DFT results

According to r2SCAN, RbCuF4 (I4/mcm, tetragonal) has a formation energy of -2.14 eV/atom.
At the r2SCAN+U level, Ca2AgFeO6 (P21/c, monoclinic) shows a volume of 11.5 Å³/atom.
According to PBEsol+DMFT at 600 K with a fixed double counting, paramagnetic, NiTi2S4 (C2/m) (double counting: fixed, kelvin: 600) has a paramagnet's gap by DMFT of 0.0 eV, a mass enhancement by DMFT of 1.7, an electronic heat capacity coefficient γ by DMFT, per formula unit of 7.4 mJ/(mol K²), a paramagnet's largest lasting local moment along one axis by DMFT of 0.3 μB and a largest instantaneous local moment along one axis by DMFT of 1.51 μB.
At the PBE level, TmNi2Al3 (P6/mmm, hexagonal) shows a formation energy of -0.66 eV/atom.
At the r2SCAN+D4 level, GeSiH6Br2 (Cm) shows a volume of 17.6 Å³/atom.
According to r2SCAN+U, ordered FeGa0.75Al0.25O3 (Pm, monoclinic) has a largest atomic moment of 3.92 μB, a magnetisation of 0.00 T and a lead of parallel spins over the best other order of -238.9 meV per magnetic atom.
At the r2SCAN level, ZrOsSi (Ima2, orthorhombic) shows a volume of 15.9 Å³/atom.
According to r2SCAN, CsZr2AsTe2 (P63/mmc, hexagonal) (NM calculation) has a density of 6.11 g/cm³, a cohesive energy of 4.48 eV/atom and a states at Fermi level of 0.31 per eV per atom.
At the r2SCANh level, RbAu3Se2 (P-3m1) shows a volume of 30.1 Å³/atom. In experiments on it, the volume is 28.17 Å³/atom (diffraction).
According to r2SCAN, LaPtZn (Pnma) has a magnetic moment of 0.00 μB/atom.
According to HSE06, BiCuS2 (R-3m, rhombohedral) has a calculated band gap of 1.02 eV. As measured, BiCuS2 (Pnma) has a band gap of 1.65 eV (approximate value).
At the r2SCAN+rVV10 level, TiMnBe (Cmcm, orthorhombic) shows a volume of 12.4 Å³/atom.